Computed values

Compound  Space group  System  Functional  Remark  Result  observed
La2TiZnAs2O2  P-4m2, No. 115  uniaxial [100] strain of +0.75%  r2SCAN meta-GGA  -  unit-cell edge length c 9.214 Å; mass per unit volume 6.155 g/cm3; average nearest-neighbor distance ⟨dNN⟩ 2.467 Å; minimum distance from As to its nearest neighbors 2.559 Å; longest As bond length in the first coordination shell 2.569 Å; avg. transverse strain εT -0.214 %  -
D023 MnPd3  I4/mmm  +1% biaxial strain in the (100) plane  r2SCAN meta-GGA  -  unit-cell edge length c 15.76 Å; mass per unit volume 10.33 g/cm3; average nearest-neighbor distance ⟨dNN⟩ 2.754 Å; minimum distance from Mn to its nearest neighbors 2.745 Å; longest Mn bond length in the first coordination shell 2.810 Å; out-of-plane strain normal to (100) -1.436 %  unstrained MnPd3 (I4/mmm): a = 3.913, c = 15.496 Å (diffraction)
Sr2Ag2PSb  P-6m2, No. 187  +1.5% equibiaxial strain in (10-10)  DFT (PBEsol)  -  unit-cell edge length c 8.480 Å; mass per unit volume 5.877 g/cm3; average nearest-neighbor distance ⟨dNN⟩ 2.842 Å; minimum distance from Sr to its nearest neighbors 3.276 Å; longest Sr bond length in the first coordination shell 3.478 Å; out-of-plane strain normal to (10-10) -0.949 %  -
TiSiO4  I41/a, No. 88  uniaxial [110] strain of +3%  r2SCAN meta-GGA  -  unit-cell edge length c 10.11 Å; mass per unit volume 4.330 g/cm3; average nearest-neighbor distance ⟨dNN⟩ 1.712 Å; minimum distance from Si to its nearest neighbors 1.654 Å; longest Si bond length in the first coordination shell 1.667 Å; avg. transverse strain εT -1.063 %  -
Mg3HgZnS5  R3m, No. 160  +1.5% equibiaxial strain in (11-20)  HSE06 hybrid DFT  -  unit-cell edge length c 49.81 Å; mass per unit volume 3.587 g/cm3; average nearest-neighbor distance ⟨dNN⟩ 2.442 Å; minimum distance from Mg to its nearest neighbors 2.449 Å; longest Mg bond length in the first coordination shell 2.475 Å; out-of-plane strain normal to (11-20) -1.291 %  -
KAgC2  P42/mmc, No. 131  -  HSE06 hybrid DFT  doubtful: two programs disagree under PBEsol  unit-cell edge length c 7.603 Å  -
TaW7  P4/mmm, No. 123  +1% equibiaxial strain in (100)  r2SCAN meta-GGA  -  unit-cell edge length c 6.438 Å; mass per unit volume 18.62 g/cm3; average nearest-neighbor distance ⟨dNN⟩ 2.749 Å; minimum distance from Ta to its nearest neighbors 2.764 Å; longest Ta bond length in the first coordination shell 2.796 Å; out-of-plane strain normal to (100) -0.807 %  -
ordered NaSe0.5S0.5  P63mc, No. 186  +0.8% equibiaxial strain in (10-10)  HSE06 hybrid DFT  -  unit-cell edge length c 10.61 Å; mass per unit volume 2.702 g/cm3; average nearest-neighbor distance ⟨dNN⟩ 2.608 Å; minimum distance from S to its nearest neighbors 2.286 Å; longest S bond length in the first coordination shell 2.286 Å; out-of-plane strain normal to (10-10) -0.483 %  -
CsScS2  P63/mmc, No. 194  -  DFT (PBEsol)  doubtful  unit-cell edge length c 15.63 Å  -
Fe5Pt2PdNi2  P4/mmm, No. 123  -1.2% equibiaxial strain in (100)  DFT (PBEsol)  -  unit-cell edge length c 17.78 Å; mass per unit volume 12.18 g/cm3; average nearest-neighbor distance ⟨dNN⟩ 2.515 Å; minimum distance from Fe to its nearest neighbors 2.461 Å; longest Fe bond length in the first coordination shell 2.643 Å; out-of-plane strain normal to (100) 0.819 %  -
C40H60N2O6  P-1, No. 2  under 2 GPa pressure  rVV10  doubtful  unit-cell edge length c 16.25 Å  C40H60N2O6 (P-1): a = 5.097, b = 10.746, c = 16.604 Å (single crystal, 120 K, single-crystal X-ray diffraction, on the paper's own axes)
XeF2  I4/mmm, No. 139  -  r²SCAN+D3(BJ)  -  unit-cell edge length c 7.058 Å; mass per unit volume 4.488 g/cm3; average nearest-neighbor distance ⟨dNN⟩ 2.012 Å; minimum nearest-neighbour distance for Xe 2.012 Å  a = 4.219, c = 6.991 Å (single crystal, 100 K, single-crystal X-ray diffraction), density 4.32 g/cm³ (tetragonal, single crystal, from unit cell, X-ray and neutron diffraction)
TiPt2Al5  I4/mmm  -2.4% uniaxial strain along [100]  r2SCAN meta-GGA  -  unit-cell edge length c 14.99 Å; mass per unit volume 7.952 g/cm3; average nearest-neighbor distance ⟨dNN⟩ 2.592 Å; minimum distance from Pt to its nearest neighbors 2.514 Å; longest Pt bond length in the first coordination shell 2.857 Å; avg. transverse strain εT 0.650 %  -
CaLaZn  I4mm, No. 107  uniaxial [100] strain of -1.6%  r2SCAN meta-GGA  -  unit-cell edge length c 13.78 Å; mass per unit volume 4.448 g/cm3; average nearest-neighbor distance ⟨dNN⟩ 3.163 Å; minimum distance from Zn to its nearest neighbors 3.159 Å; longest Zn bond length in the first coordination shell 3.172 Å; avg. transverse strain εT 0.381 %  -
ordered Ta0.25Nb0.75Ni2  P3m1, No. 156  +0.5% equibiaxial strain in (10-10)  r2SCAN meta-GGA  -  unit-cell edge length c 7.782 Å; mass per unit volume 10.10 g/cm3; average nearest-neighbor distance ⟨dNN⟩ 2.485 Å; minimum distance from Ta to its nearest neighbors 2.743 Å; longest Ta bond length in the first coordination shell 3.024 Å; out-of-plane strain normal to (10-10) -0.431 %  -
C34H24S2  C2/c, No. 15  -  r²SCAN+D3(BJ)  doubtful: two programs disagree under rVV10  unit-cell edge length c 17.60 Å  a = 27.808, b = 5.522, c = 17.863 Å (93.1 K, X-ray diffraction, on the paper's own axes)
MgNa2SnTe4  I-4, No. 82  -  DFT (PBEsol)  doubtful  unit-cell edge length c 10.44 Å  -
IrWO4  I41md, No. 109  uniaxial [100] strain of +0.8%  r2SCAN meta-GGA  -  unit-cell edge length c 6.284 Å; mass per unit volume 10.83 g/cm3; average nearest-neighbor distance ⟨dNN⟩ 1.966 Å; minimum distance from Ir to its nearest neighbors 2.021 Å; longest Ir bond length in the first coordination shell 2.078 Å; avg. transverse strain εT -0.158 %  -
AgCuBi  I4/mmm, No. 139  uniaxial [100] strain of +2.4%  r2SCAN meta-GGA  -  unit-cell edge length c 12.83 Å; mass per unit volume 10.34 g/cm3; average nearest-neighbor distance ⟨dNN⟩ 2.725 Å; minimum distance from Ag to its nearest neighbors 2.648 Å; longest Ag bond length in the first coordination shell 3.105 Å; avg. transverse strain εT -0.709 %  -
Ti2Ta2S5Se3  P3m1, No. 156  under 3 GPa pressure  r²SCAN+D3(BJ)  doubtful  unit-cell edge length c 22.93 Å  -
InAl11O17  P63/mmc  +1% biaxial strain in the (10-10) plane  r2SCAN meta-GGA  -  unit-cell edge length c 23.08 Å; mass per unit volume 3.610 g/cm3; average nearest-neighbor distance ⟨dNN⟩ 1.835 Å; minimum distance from Al to its nearest neighbors 1.726 Å; longest Al bond length in the first coordination shell 2.057 Å; out-of-plane strain normal to (10-10) -0.583 %  unstrained InAl11O17 (beta alumina, P63/mmc): a = 5.599, c = 22.9 Å (ideal formula; beta alumina normally has excess cation)
Sc2GaAlN4  I-4, No. 82  uniaxial [110] strain of +1.5%  r2SCAN meta-GGA  -  unit-cell edge length c 9.033 Å; mass per unit volume 3.991 g/cm3; average nearest-neighbor distance ⟨dNN⟩ 1.964 Å; minimum distance from Ga to its nearest neighbors 1.975 Å; longest Ga bond length in the first coordination shell 1.978 Å; avg. transverse strain εT -0.598 %  -
ZrTe2O6  P-3m1  -  r²SCAN+D3(BJ)  doubtful  unit-cell edge length c 5.226 Å  -
Sr3Ta2O8  R-3m, No. 166  uniaxial [1-100] strain of +1%  r2SCAN meta-GGA  -  unit-cell edge length c 20.09 Å; mass per unit volume 6.048 g/cm3; average nearest-neighbor distance ⟨dNN⟩ 1.993 Å; minimum distance from O to its nearest neighbors 1.836 Å; longest O bond length in the first coordination shell 1.863 Å; avg. transverse strain εT -0.258 %  -
Ta6Al7  R-3m, No. 166  uniaxial [11-20] strain of -1%  r2SCAN meta-GGA  -  unit-cell edge length c 27.71 Å; mass per unit volume 10.19 g/cm3; average nearest-neighbor distance ⟨dNN⟩ 2.627 Å; minimum distance from Al to its nearest neighbors 2.503 Å; longest Al bond length in the first coordination shell 3.051 Å; avg. transverse strain εT 0.240 %  -
Cd3SeTe2  P-3m1, No. 164  -  r²SCAN+rVV10  doubtful: two programs disagree under rev-vdW-DF2  unit-cell edge length c 10.33 Å  -
ordered Hg0.6Zn0.4S  R3m, No. 160  +1% equibiaxial strain in (11-20)  HSE06 hybrid DFT  -  unit-cell edge length c 50.54 Å; mass per unit volume 6.235 g/cm3; average nearest-neighbor distance ⟨dNN⟩ 2.455 Å; minimum distance from S to its nearest neighbors 2.346 Å; longest S bond length in the first coordination shell 2.552 Å; out-of-plane strain normal to (11-20) -0.901 %  -
rhombohedral LaAlO3  R-3c  +2% biaxial strain in the (10-10) plane  HSE06 hybrid DFT  -  unit-cell edge length c 13.32 Å; mass per unit volume 6.395 g/cm3; average nearest-neighbor distance ⟨dNN⟩ 2.029 Å; minimum distance from O to its nearest neighbors 1.899 Å; longest O bond length in the first coordination shell 1.935 Å; out-of-plane strain normal to (10-10) -1.386 %  unstrained LaAlO3 (rhombohedral perovskite, R-3c): density 6.51 g/cm³; unstrained LaAlO3 (trigonal perovskite, R-3c): a = 5.365, c = 13.112 Å (single crystal)
HfTiRhAg3  P4mm, No. 99  -  r2SCAN meta-GGA  doubtful: two programs disagree under PBEsol  unit-cell edge length c 8.813 Å  -
VCo3  P63/mmc, No. 194  -1% equibiaxial strain in (10-10)  r2SCAN meta-GGA  -  unit-cell edge length c 11.88 Å; mass per unit volume 9.130 g/cm3; average nearest-neighbor distance ⟨dNN⟩ 2.409 Å; minimum distance from V to its nearest neighbors 2.407 Å; longest V bond length in the first coordination shell 2.484 Å; out-of-plane strain normal to (10-10) 0.637 %  unstrained VCo3 (P63/mmc): a = 5.032, c = 12.27 Å (diffraction)
CdZnSSe  P63mc  +2% biaxial strain in the (10-10) plane  HSE06 hybrid DFT  -  unit-cell edge length c 13.66 Å; mass per unit volume 4.834 g/cm3; average nearest-neighbor distance ⟨dNN⟩ 2.441 Å; minimum distance from Cd to its nearest neighbors 2.545 Å; longest Cd bond length in the first coordination shell 2.685 Å; out-of-plane strain normal to (10-10) -1.817 %  -
SrO4  P2/m  -  r2SCAN meta-GGA  doubtful  unit-cell edge length c 6.151 Å  -